DFT results

ordered ZnSe₀.₅Te₀.₅ in Pm, Pm atomic arrangement with 56% mixed pairs
functional: GGA-PBE
remark: doubtful: it includes the strain energy of another functional's geometry
enthalpy of formation: -0.56 eV per atom

Ga₄N₃Bi in P4̄m2
functional: GGA-PBE
electronic DOS in a window of about ±0.2 eV centered on the Fermi energy: 0.269 states/eV per atom

AlB₅P₆ in P6̄m2
functional: GFN1-xTB (tight binding)
remark: without LO-TO splitting
ω_max(Γ): 1126 cm^-1

AlGa₂ScO₆ in R3
functional: MACE-MPA-0 (machine-learned potential)
atomic volume: 10.1 Å^3/atom

cubic gallium nitride
functional: GFN1-xTB (tight binding)
polycrystalline shear modulus in the Voigt-Reuss-Hill approximation: 54.31 GPa
Hill-averaged Young's modulus: 137.2 GPa
total energy per atom referenced to the wurtzite (B4) structure: -10.83 meV per atom
Hill-averaged Poisson ratio: 0.264
Vickers hardness H_V from an empirical formula: 8.201 GPa
speed of sound (longitudinal, polycrystalline): 5.605 km/s
observed: Knoop hardness 1830 kgf/mm², or 17.95 GPa (zincblende); GaN (F-43m): Young's modulus 293 GPa (film, Berkovich nanoindentation); GaN (P63mc): Poisson's ratio 0.18 (single crystal, 298 K), longitudinal speed of sound 7.799 km/s (single crystal, average of measured single-crystal elastic constants); GaN (hexagonal, P63mc): shear modulus 121 GPa (Voigt average of measured single-crystal stiffnesses)

zinc orthostannate (Zn₂SnO₄) in Pbam, biaxially strained by +1% in the (001) plane
functional: LAK
remark: doubtful
hole eff. mass (directional harmonic avg.): 2.311 m_0

SbB₂N₃ in P6̄m2
functional: PBE+D3(BJ)
calculated density: 4.274 g/cm^3
avg. NN distance r_NN: 1.721 Å
lattice parameter a: 2.728 Å
unit cell dimension c: 22.35 Å
mean bond length between the Sb site and its 3 nearest neighbours: 2.011 Å

ScInN2 in P-3m1
functional: WC
electron band mass: 0.39 m_0

Zr5CuSn3 in P63/mcm
functional: rev-vdW-DF2
electronic DOS in a window of about ±0.4 eV centered on the Fermi energy: 0.799 states/eV per atom

Ta₃Si₅ in P4/mmm
functional: GGA-PBE
electronic DOS in a window of about ±0.2 eV centered on the Fermi energy: 0.774 states/eV per atom

Li2TaNbO6 in R-3, at 6 GPa
functional: GGA-PBEsol
electron band mass: 0.63 m_0

ReW₃V₄Zr₄ in C2/m
functional: GGA-PBE
lattice parameter a: 9.183 Å
b: 5.306 Å
unit cell dimension c: 9.123 Å
calculated density: 10.34 g/cm^3
avg. NN distance r_NN: 2.783 Å
interaxial angle β in the conventional cell: 109.3 deg

Al3Ta3As8 in P-6, on the lattice of Al3V3As8
functional: GGA-PBEsol
electronic DOS in a window of about ±0.4 eV centered on the Fermi energy: 0.392 states/eV per atom

PbSiCSn in P3m1
functional: GGA-PBE
remark: doubtful: it includes the strain energy of another functional's geometry
enthalpy of formation: 0.40 eV per atom

Zn₂CuO₃ in P3m1
functional: GGA-PBE
atomic volume: 12.2 Å^3/atom

GaBSb₂ in P3m1
functional: revPBE
enthalpy of formation: 0.28 eV per atom

ReWS₂Se₂ in P6̄m2, under 6 GPa
functional: PBE+D3(BJ)
net magnetization: 0.07 Bohr magnetons per atom

strontium nitride chloride (Sr₂NCl) in R3̄m, biaxially strained by +2% in the (0001) plane
functional: HSE06@PBE
calculated direct gap E_g,dir: 3.009 eV

Heusler Co₂ZnGe, constrained to the FeCo₂Ge lattice
functional: GGA-PBE
avg. NN distance r_NN: 2.484 Å
mean bond length between the Zn site and its 8 nearest neighbours: 2.484 Å

Ge₆SeTe₅ in Cm
functional: LDA
polycrystalline shear wave velocity: 2.290 km/s
Debye temperature Θ_D from the average sound velocity: 256.4 K

Zn₂HgCdTe₄ in Cm, uniaxial [010] strain of +1%
functional: GGA-PBE
atomic volume: 33.0 Å^3/atom

Sn3SSe5 in P3m1, +2% biaxial strain in the (0001) plane, other dimensions held
functional: PBE+D3(BJ)
calculated direct gap E_g,dir: 0.574 eV
observed: unstrained Sn3SSe5 (alloy, P-3m1): optical gap 1.41 eV (300 K, piezoreflectance)

Pt7Ni in P2/m
functional: GGA-PBEsol
lattice parameter a: 4.738 Å
b: 2.745 Å
unit cell dimension c: 9.087 Å
calculated density: 20.33 g/cm^3
avg. NN distance r_NN: 2.690 Å
interaxial angle β in the conventional cell: 100.1 deg

GaNaTe₂ in I4/mcm, under 1 GPa
functional: SevenNet-0 (machine-learned potential)
atomic volume: 28.3 Å^3/atom